First-principles data

r2SCAN run on Co24Al5 [#217] finished: volume = 11 Å³/atom
r2SCAN run on FeNiP [#62] finished: volume = 11 Å³/atom
r2SCAN run on LaOs2GeSi [I4mm] finished: volume = 18 Å³/atom
r2SCAN run on TlNi2S2 [#139] finished: volume = 18 Å³/atom [experimental value: volume 18.36 Å³/atom (diffraction)]
r2SCAN run on SrCa6Ir [C2/c] finished: volume = 41 Å³/atom
r2SCAN run on Cs3WAsSe3 [#62] finished: volume = 40 Å³/atom
PBEsol run on Ta2ReZn [Fm-3m] finished: volume = 16 Å³/atom
r2SCAN run on LiHF2 [#166] finished: volume = 8 Å³/atom
r2SCAN+U+rVV10 run on Cu5Al5GeO12 [#10] finished: volume = 10 Å³/atom
r2SCAN run on Ce6UO15 [#156] finished: volume = 14 Å³/atom
HSE06 run on BaMg2CdGa2Ge2O10F2 [#5] finished: volume = 14 Å³/atom
PBEsol run on Hf5Ta2C6O2 [#164] finished: volume = 12 Å³/atom
r2SCAN+rVV10 run on In4Se5S [#44] finished: volume = 27 Å³/atom
r2SCAN run on Hf2N2Po [P21/m] finished: volume = 19 Å³/atom
r2SCAN+D4 run on Li3Ag15SbBr17 [#157] finished: volume = 28 Å³/atom
r2SCAN run on Tb5NiBi2 [#62] finished: volume = 28 Å³/atom
HSE06 run on Ag24(NO4)(AsO4)7 [#197] finished: volume = 15 Å³/atom
r2SCAN run on Hf2GaAl [#123] finished: volume = 18 Å³/atom
PBEsol run on Pd8InB [#164] finished: volume = 14 Å³/atom
r2SCAN+rVV10 run on Sr4Au7 [#10] finished: volume = 26 Å³/atom
r2SCAN+U run on PtTi5O12 [#113] finished: volume = 11 Å³/atom
r2SCAN+rVV10 run on NdNiSi [#129] finished: volume = 19 Å³/atom
HSEsol run on MgAl2C2 [P42/nmc] finished: volume = 12 Å³/atom [experimental value: MgAl2C2 (P-3m1): volume 11.49 Å³/atom (298 K, diffraction)]
r2SCAN+U run on Ni29Ir2O32 [#8] finished: volume = 9 Å³/atom